Simulation summary

When MoFe2B4 (Immm) is measured, a = 2.987, b = 3.097, c = 12.75 Å (single crystal, 293 K, single-crystal X-ray diffraction, on the paper's own axes). When MoFe2B4 (Immm) (+1.5% biaxial strain in the (100) plane) is calculated with PBE, the a-axis length is 2.952 Å, the b is 3.139 Å, the lattice parameter c is 12.78 Å, the ρ is 7.035 g cm⁻³, the avg. NN distance r_NN is 1.954 Å and the minimum distance from Fe to its nearest neighbors is 2.095 Å.
When orthorhombic IrNiGeSi (Pmc21, #26) (-0.5% [010] uniaxial strain) is calculated with PBEsol, the a-axis length is 3.441 Å, the b is 5.885 Å, the lattice parameter c is 5.406 Å, the ρ is 10.67 g cm⁻³, the avg. NN distance r_NN is 2.353 Å and the minimum distance from Ge to its nearest neighbors is 2.344 Å.
In the lab, Li2Te (Fm-3m) shows a = 6.51 Å (cF12) and a density of 3.39 g/cm³ (fluorite, X-ray). We ran r2SCAN on antifluorite lithium telluride (Fm-3m, #225) and found that its a-axis length is 6.499 Å, its ρ is 3.423 g cm⁻³ and its avg. NN distance r_NN is 2.814 Å.
When a sheet of Al2SeS is calculated with PBEsol, the a-axis length is 3.628 Å, the avg. NN distance r_NN is 2.380 Å, the thickness d from the bottommost to the topmost atom is 4.831 Å, the minimum distance from Se to its nearest neighbors is 2.423 Å and the distance from selenium to the furthest atom in its first coordination sphere is 2.423 Å.
When monoclinic ZrTi3O8 (C2/m, #12) (at 6 gigapascals) is calculated with LDA, the a-axis length is 9.072 Å, the b is 5.989 Å, the lattice parameter c is 4.601 Å, the ρ is 4.820 g cm⁻³ and the avg. NN distance r_NN is 1.935 Å.
We ran PBE+D3(BJ) on WVS2Se2 (P3m1) (+2% biaxial strain in the (0001) plane) and found that its a-axis length is 3.279 Å, its lattice parameter c is 12.10 Å, its ρ is 6.735 g cm⁻³, its avg. NN distance r_NN is 2.433 Å, its minimum distance from Se to its nearest neighbors is 2.502 Å and its distance from selenium to the furthest atom in its first coordination sphere is 2.545 Å.
In experiments on PbBr2 (Pnma), the density is 6.66 g/cm³ (given as specific gravity). We ran rVV10 on rhombohedral lead dibromide (PbBr2) (R-3m, #166) (input structure: variant 1 in space group R-3m) and found that its a-axis length is 4.472 Å, its lattice parameter c is 18.55 Å, its ρ is 5.691 g cm⁻³, its avg. NN distance r_NN is 3.083 Å and its minimum pair distance r_min around Pb sites is 3.083 Å.
We ran PBE on WMoSi4 (C2/m) (+0.75% biaxial strain in the (001) plane) and found that its a-axis length is 8.577 Å, its b is 3.250 Å, its lattice parameter c is 6.439 Å, its ρ is 7.853 g cm⁻³, its avg. NN distance r_NN is 2.621 Å and its minimum distance from W to its nearest neighbors is 2.631 Å.
When SrSnO3 (perovskite, Pnma) at ambient pressure is measured, the density is 6.434 g/cm³ (from unit-cell volume). We ran PBEsol on cubic strontium stannate (SrSnO3) (Pm-3m, #221) (at 10 gigapascals) and found that its a-axis length is 3.989 Å, its ρ is 6.654 g cm⁻³, its avg. NN distance r_NN is 2.160 Å and its average nearest-neighbor distance at the 6-coordinate Sn site is 1.994 Å.
When hexagonal TlGaSSe (P-6m2, #187) (-2% [1-100] uniaxial strain) is calculated with PBE+D3(BJ), the a-axis length is 3.835 Å, the lattice parameter c is 15.96 Å, the ρ is 6.212 g cm⁻³, the avg. NN distance r_NN is 2.527 Å, the minimum distance from Se to its nearest neighbors is 2.490 Å and the distance from selenium to the furthest atom in its first coordination sphere is 2.506 Å.
We ran r2SCAN on Ga4AsSb3 (Cm) (at 2 GPa) and found that its a-axis length is 13.95 Å, its b is 4.217 Å, its lattice parameter c is 7.291 Å, its ρ is 5.655 g cm⁻³, its avg. NN distance r_NN is 2.531 Å and its minimum distance from As to its nearest neighbors is 2.441 Å.
Experiment gives GdBO3 (C2/c) a = 11.497, b = 6.64, c = 9.68 Å (powder XRD, on the paper's own axes). We ran PBE+U on GdBO3 (C2/c) and found that its a-axis length is 11.57 Å, its b is 6.690 Å, its lattice parameter c is 9.757 Å and its ∠(a, c) of the conventional cell is 112.9 degrees.
In experiments on unstrained ZnS (wurtzite 10H, P63mc), a = 3.824, c = 31.2 Å. In experiments on unstrained ZnS (wurtzite, P63mc), the density is 4.088 g/cm³. When 10H-zinc(II) sulfide (-1.2% [0001] uniaxial strain) is calculated with PBE, the a-axis length is 3.859 Å, the lattice parameter c is 31.07 Å, the ρ is 4.037 g cm⁻³, the avg. NN distance r_NN is 2.346 Å, the minimum distance from Zn to its nearest neighbors is 2.345 Å and the distance from zinc to the furthest atom in its first coordination sphere is 2.356 Å.
When Lu2CH2 (I-4m2) is calculated with PBEsol, the a-axis length is 4.014 Å, the lattice parameter c is 11.97 Å, the ρ is 6.266 g cm⁻³ and the avg. NN distance r_NN is 2.115 Å.
We ran PBE on rhombohedral In2NAs (R3m, #160) (biaxial ε_∥ = +3%, (11-20) plane) and found that its a-axis length is 3.991 Å, its lattice parameter c is 20.62 Å, its ρ is 5.748 g cm⁻³, its avg. NN distance r_NN is 2.337 Å, its minimum distance from N to its nearest neighbors is 2.209 Å and its distance from nitrogen to the furthest atom in its first coordination sphere is 2.416 Å.
We ran PBE+D3(BJ) on orthorhombic W3MoS4Se4 (Pmm2, #25) (biaxial ε_∥ = -1%, (010) plane) and found that its a-axis length is 3.181 Å, its b is 12.50 Å, its lattice parameter c is 5.510 Å, its ρ is 8.273 g cm⁻³, its avg. NN distance r_NN is 2.463 Å and its minimum distance from W to its nearest neighbors is 2.413 Å.